Simulation summary

1. cubic niobium nitride: optB88-vdW volume 11 Å³ per atom [lab value: volume = 10.57 Å³/atom (diffraction)]
2. orthorhombic MgSnO2 in Imma, at 2 GPa: PBE+D3(BJ) calculated smallest direct gap 1.434 eV
3. tetragonal Hf2TiCN2 in I4mm, +1% biaxial strain in the (001) plane: PW91 density of states within about 0.2 eV of the Fermi level 0.329 states/eV per atom
4. trigonal WNb2 in P-3m1, +1% biaxial strain in the (0001) plane: PET-OMAD-S (machine-learned potential) energy relative to the unstrained cell 1.952 meV/atom, mean in-plane stress, positive in tension 1.897 GPa
5. trigonal Mg2Zn2SSe3 in P3m1, +0.5% biaxial strain in the (0001) plane: PET-MAD-S 1.6 (machine-learned potential) volume 24 Å³ per atom
6. monoclinic ordered GaSb0.75As0.25 in Cm, +2% biaxial strain in the (001) plane: DFT-PBE energy relative to the unstrained cell 5.934 meV/atom, mean in-plane stress, positive in tension 1.711 GPa
7. monoclinic TaVO5 in P2_1/m, +1.2% biaxial strain in the (001) plane: DFT-PBEsol (remark: doubtful) mean electron effective mass 2.51 electron masses
8. tetragonal WFeCu2Sb2 in P4mm, +4.5% uniaxial strain along [110]: DFT-PBEsol lattice constant a 3.700 Å, lattice constant c 7.122 Å, density 10.40 g/cm³, mean distance to the nearest neighbour 2.559 Å, shortest distance from Cu to its first shell of neighbours 2.491 Å, longest distance from Cu to its first shell of neighbours 2.670 Å
9. tetragonal ordered GaP0.75As0.25 in P-4m2, on the lattice of In4P3As: GFN1-xTB (tight binding) lowest optical phonon at the zone centre (negative if imaginary) 62.78 cm⁻¹
10. Zr3Ta3Ga4 in Amm2, +1.6% biaxial strain in the (001) plane: DFT-PBE volume 19 Å³ per atom
11. rhombohedral ordered Mg0.4Zn0.6O in R3m: DFT-PBEsol lattice constant a 3.230 Å, lattice constant c 39.41 Å, density 4.543 g/cm³, mean distance to the nearest neighbour 1.972 Å, shortest distance from Zn to its first shell of neighbours 1.972 Å, longest distance from Zn to its first shell of neighbours 1.982 Å
12. orthorhombic MnFePdNi in Pmm2: DFT-PBEsol volume 13 Å³ per atom